Sc2(HPO3)3 (P63/m): theory against experiment

### Volume
| source | value | notes |
|---|---|---|
| SevenNet-0 (machine-learned potential) | 14.51 Å³/atom | calculated |
| MACE-MPA-0 (machine-learned potential) | 14.17 Å³/atom | calculated |
| r2SCAN+rVV10 | 13.14 Å³/atom | calculated |
| r2SCAN meta-GGA | 13.78 Å³/atom | calculated |
| r2SCAN+D3(BJ)-ATM | 13.28 Å³/atom | calculated |
| DFT (PBE) | 14.5 Å³/atom | calculated |
| CHGNet 0.3.0+D3(BJ) (machine-learned potential) | 13.18 Å³/atom | calculated |
| measured | 13.52 Å³/atom | 293 K, diffraction |

### Lattice constant a
| source | value | notes |
|---|---|---|
| DFT (PBE) | 8.543 Å | calculated |
| measured | 8.306 Å | 293 K, diffraction |

### Lattice constant c
| source | value | notes |
|---|---|---|
| DFT (PBE) | 7.801 Å | calculated |
| measured | 7.697 Å | 293 K, diffraction |